First-principles data

SOGGA predicts that Ba3Mg5Ge4 (P-43m) (remark: doubtful: it includes the strain energy of another functional's geometry) has a ΔEf of -0.25 eV per atom.

LDA predicts that Zr2AuAl3 (R-3m) (remark: doubtful: it includes the strain energy of another functional's geometry) has a ΔEf of -0.66 eV per atom.

PBEsol+D3(BJ) gives Li2TlAlSe4 (I-4) (under biaxial strain of -3% in the (001) plane, other dimensions fixed) a total energy per atom referenced to zero strain of 11.52 meV atom⁻¹ and a mean in-plane normal stress in the tension-positive convention of -2.760 GPa.

r2SCAN gives Ga2AlBN4 (P-42m) (biaxial ε∥ = -0.75%, (001) plane) a total energy per atom referenced to zero strain of 1.396 meV atom⁻¹ and a mean in-plane normal stress in the tension-positive convention of -2.882 GPa.

PET-OMat-S+D3(BJ) (machine-learned potential) gives Ba2AgAs (R-3m) an elastic stiffness constant C44 of 17.17 GPa, a Poisson's ratio (Hill) of 0.271, a longitudinal sound speed in the polycrystalline material of 2.778 km/s, a transverse elastic wave velocity in the polycrystal of 1.557 km/s and a θD from elastic constants of 152.0 K.

HISS predicts that beta-NaFeO2-type MgSiN2 (biaxial ε∥ = +1.5%, (100) plane) has a calculated minimum vertical band gap of 6.712 eV. As measured, MgSiN2 (Pna21) has a smallest direct gap of 6.35 eV (film, optical transmittance).

optB88-vdW gives Hg3SbS4 (P-43m) a volume of 29.7 Å³/atom.

r2SCAN predicts that C2MgN2S2 (P2_1/c) (remark: doubtful: it includes the strain energy of another functional's geometry) has a ΔEf of -0.26 eV per atom.